Computed values

formula; symmetry; experiment; method; result
Zn3Al24O40; Cm; -; r²SCAN; bulk modulus 202 GPa
LiTaO2; P63/mmc; -; r²SCAN; "density 9.64 g/cm³; energy above competing phases -28 meV/atom; cohesive energy 6.36 eV/atom"
Ba3Au4Ga4; Immm; -; r²SCAN; "shear modulus 17 GPa; Young's modulus 46 GPa"
FeIr2; Immm; -; r²SCAN; mean energy of a set of vacancies 1.82 eV
Ti2ReIn; P4/mmm; -; r²SCAN; "shear modulus 85 GPa; Young's modulus 215 GPa"
CuPt-ordered GaAlAs2; -; -; HSE06+D3; "calculated least direct gap 1.93 eV; density 4.63 g/cm³; energy above competing phases 4 meV/atom"
Zn2MnTa2O8; C2/c; -; r²SCAN; bulk modulus 145 GPa
CaSiP2; P41212; -; r²SCAN; "shear modulus 38 GPa; Young's modulus 95 GPa"
hexagonal delafossite AgFeO2; -; AgFeO2 (R-3m): volume 12.39 Å³/atom (diffraction); r2SCAN+U; volume 12 Å³ per atom
LaNi2Ge2; I4/mmm; -; r²SCAN; volume 17 Å³ per atom
RbFe2P2; I4/mmm; -; r²SCAN; formation energy -0.5 eV per atom
Zr8N5; P-4m2; -; r²SCAN; bulk modulus 193 GPa
monoclinic HfO2; -; formation enthalpy -1144.7 kJ/mol (monoclinic, 298 K); HSE06; formation energy -3.6 eV per atom
Y12Ni6Bi; Im-3; -; r²SCAN; "density 5.79 g/cm³; energy above competing phases -8 meV/atom; cohesive energy 4.58 eV/atom; states at Fermi level 0.87 per eV per atom"
Sc2Ni6Si; C2/m; -; r²SCAN; "density 6.91 g/cm³; energy above competing phases 17 meV/atom; cohesive energy 5.04 eV/atom; states at Fermi level 0.62 per eV per atom"
La3Nb2N6; I4/mmm; -; r²SCAN; "density 6.81 g/cm³; energy above competing phases -207 meV/atom; cohesive energy 6.41 eV/atom; states at Fermi level 0.17 per eV per atom"